First-principles data

C4H8N2O2Se in P-1, at 4.5 GPa / rVV10 (remark: doubtful: the cell isn't fully relaxed) / calculated smallest valence-to-conduction band gap at the same k-point: 1.996 eV
PCl5 in P21/c, no. 14 / optPBE-vdW / calculated smallest valence-to-conduction band gap at the same k-point: 2.359 eV
Si2H2Cl4 in P21/c, no. 14, lattice parameters set to Ge2H2Cl4 values / B3PW91 / calculated smallest valence-to-conduction band gap at the same k-point: 6.167 eV
Sr2Ti3O8 in C2/m, no. 12 / HSE / calculated smallest valence-to-conduction band gap at the same k-point: 4.644 eV / median of the optical transition energies: 8.628 eV
C14H18Cu2Cl4N2 in C2/m, no. 12 / r²SCAN+D3(BJ) (remark: doubtful: the gap is so narrow that the bands may be crossed or inverted) / calculated smallest valence-to-conduction band gap at the same k-point: 0.143 eV
POCl3 in Pmn21, no. 31 / evGW@r²SCAN / calculated smallest valence-to-conduction band gap at the same k-point: 9.675 eV / median of the optical transition energies: 15.56 eV
beta-cristobalite SiO2 in I-42d, no. 122, (100) in-plane biaxial strain of +2.4% / HSE / calculated smallest valence-to-conduction band gap at the same k-point: 7.293 eV / E_strained − E_unstrained: 5.045 meV/atom / ⟨σ∥⟩ (tension positive): 2.547 GPa [observed: unstrained SiO2 (P42/mnm): optical gap 8.75 eV (single crystal, 290 K, optical absorption threshold)]
Al2InAs3 in Cmc21, no. 36, under uniaxial strain of +1.5% in the [001] direction, other dimensions fixed / optB88-vdW / calculated smallest valence-to-conduction band gap at the same k-point: 0.957 eV
BaLiBi in P63/mmc, no. 194, under +5.4% shear between [0001] and [1-100] / QSGW / calculated smallest valence-to-conduction band gap at the same k-point: 1.143 eV
Ge2SeTe in Pmn21, no. 31 / GW (G0W0 from PBEsol) / calculated smallest valence-to-conduction band gap at the same k-point: 0.916 eV
C10H8N2S2 in P21/c, no. 14, 1 GPa / GW (G0W0 from r²SCAN) / calculated smallest valence-to-conduction band gap at the same k-point: 4.944 eV
ZrTeSe4 in C2/m, no. 12 / evGW0@r²SCAN / calculated smallest valence-to-conduction band gap at the same k-point: 0.992 eV
CsCdInP2 in C2/m / r²SCAN / calculated smallest valence-to-conduction band gap at the same k-point: 0.945 eV
ZrGe2Si3N8 in Cc, no. 9 / GGA-PBEsol / calculated smallest valence-to-conduction band gap at the same k-point: 2.898 eV
KH2PO4 in Fdd2 / r²SCAN / calculated smallest valence-to-conduction band gap at the same k-point: 6.340 eV [observed: KH2PO4 (I-42d): band gap 6.95 eV (298 K)]
Sr4PBiSe in I4mm, no. 107 / HSE / calculated smallest valence-to-conduction band gap at the same k-point: 0.772 eV
C8H6Se2 in P21/c, no. 14, lattice parameters set to C8H6S2 values / evGW@r²SCAN / calculated smallest valence-to-conduction band gap at the same k-point: 4.432 eV
Ag4AlGa3Se8 in C2, no. 5 / r²SCAN / calculated smallest valence-to-conduction band gap at the same k-point: 1.013 eV
CdHgZn2Te4 in Pm, no. 6 / evGW@r²SCAN / calculated smallest valence-to-conduction band gap at the same k-point: 1.639 eV
PdS2O5 in C2/c, no. 15 / evGW0@r²SCAN / calculated smallest valence-to-conduction band gap at the same k-point: 3.229 eV
2H-WSSe in P63mc, no. 186 / optB88-vdW / calculated smallest valence-to-conduction band gap at the same k-point: 1.692 eV [observed: WSSe (alloy, P63/mmc): optical gap 1.77 eV (1 layer, micro-photoluminescence peak)]
Ba3SiS4O in R3m, no. 160, 2 GPa / GGA-PBEsol / calculated smallest valence-to-conduction band gap at the same k-point: 2.704 eV
Ba2SrCu3As3 in R32, no. 155, ε_[11-20] = +1%, uniaxial / HSE (remark: doubtful) / calculated smallest valence-to-conduction band gap at the same k-point: 0.620 eV
AuRhGeS4 in Imma, no. 74, -2.25% (100) biaxial strain, out-of-plane dimension fixed / HSE / calculated smallest valence-to-conduction band gap at the same k-point: 1.590 eV / ⟨σ∥⟩ (tension positive): -6.323 GPa
TeO2 in Ima2, no. 46, under +1.5% shear between [001] and [100] / GGA-PBEsol / calculated smallest valence-to-conduction band gap at the same k-point: 2.616 eV [observed: unstrained TeO2 (alpha-TeO2 (paratellurite), P41212): smallest direct gap 3.79 eV (powder, diffuse reflectance spectroscopy)]
Ge2H12B2N2 in P21/c, no. 14, 2 GPa / GW (G0W0 from PBEsol) / calculated smallest valence-to-conduction band gap at the same k-point: 5.574 eV
CdGeCl4 in C2/m, no. 12 / DD-PBE0 / calculated smallest valence-to-conduction band gap at the same k-point: 4.813 eV
Ba2LaTaO6 in C2/m, no. 12, under uniaxial strain of +1% in the [100] direction, other dimensions fixed / mBJ / calculated smallest valence-to-conduction band gap at the same k-point: 4.943 eV
KTlAu2I4 in I222, no. 23 / HSE / calculated smallest valence-to-conduction band gap at the same k-point: 3.546 eV
C5FeO5 in C2/c, no. 15, +2% (001) biaxial strain, out-of-plane dimension fixed / GW (G0W0 from r²SCAN) / calculated smallest valence-to-conduction band gap at the same k-point: 6.477 eV
Cs5AuO2Te in P4/mmm, +0.75% uniaxial strain along [001] / HSE / calculated smallest valence-to-conduction band gap at the same k-point: 2.205 eV / median of the optical transition energies: 6.959 eV / E_strained − E_unstrained: 0.169 meV/atom / applied uniaxial stress (σ > 0 for tension): 0.209 GPa
Lu3CuSnSe7 in P63 / CAM-B3LYP / calculated smallest valence-to-conduction band gap at the same k-point: 4.739 eV